{"compound": "Rb4Mn3Cl12", "space_group": "Im-3m", "method": "r²SCAN+U", "volume [Å^3/atom]": 26.8}
{"compound": "chalcopyrite magnesium silicon phosphide", "method": "HSE", "calculated direct gap Eg^dir [eV]": 1.96, "experiment": "band gap 2.34 eV (chalcopyrite, UV-vis-NIR transmittance)"}
{"compound": "PdPtAg2Cd4", "space_group": "P4/mmm", "method": "r²SCAN+rVV10", "ΔHf [eV/atom]": -0.25}
{"compound": "CaAlSiN3", "space_group": "Pc", "method": "r²SCAN", "magnetization M [μB per atom]": 0.00}
{"compound": "LiMn2TaO6", "space_group": "R3", "method": "r²SCAN", "maximum local magnetic moment [μ_B]": 4.03, "μ0M [T]": 0.22, "magnetic energy difference ΔE = E_other − EFM (lowest-energy other order) [meV per magnetic atom]": -65}
{"compound": "Na2CuFe2O6", "space_group": "P312", "method": "r²SCAN", "volume [Å^3/atom]": 11.1}
{"compound": "KBeP", "space_group": "P213", "method": "r²SCAN", "magnetization M [μB per atom]": 0.00}
{"compound": "BaFe2Se4", "space_group": "I4/m", "method": "r²SCAN", "ρ [g/cm³]": 5.14, "cohesive energy [eV/atom]": 4.09}
{"compound": "Sr2FeHfO6", "space_group": "R-3", "method": "r²SCAN+U", "ΔHf [eV/atom]": -2.94}
{"compound": "NaTlS2", "space_group": "R-3m", "method": "r²SCAN", "magnetization M [μB per atom]": 0.00}
{"compound": "Cs4SnBr6", "space_group": "R-3c", "method": "r²SCAN+rVV10", "magnetization M [μB per atom]": 0.00}
{"compound": "CsK2P", "space_group": "P-3m1", "method": "r²SCAN+rVV10", "volume [Å^3/atom]": 37.4}
{"compound": "Li2OsPtB2", "space_group": "Fdd2", "method": "GGA-PBE", "magnetization M [μB per atom]": 0.00}
{"compound": "Au2TiAl", "space_group": "Fm-3m", "method": "r²SCAN", "volume [Å^3/atom]": 16.5}
{"compound": "RbFe2F7", "space_group": "Cm", "method": "r²SCAN+U", "volume [Å^3/atom]": 12.6}
{"compound": "Th2AsON", "space_group": "Cmme", "method": "HSE", "calculated direct gap Eg^dir [eV]": 1.29, "calculated Eg^SOC [eV]": 1.12, "ρ [g/cm³]": 9.69, "energy relative to competing phases [meV atom⁻¹]": -10}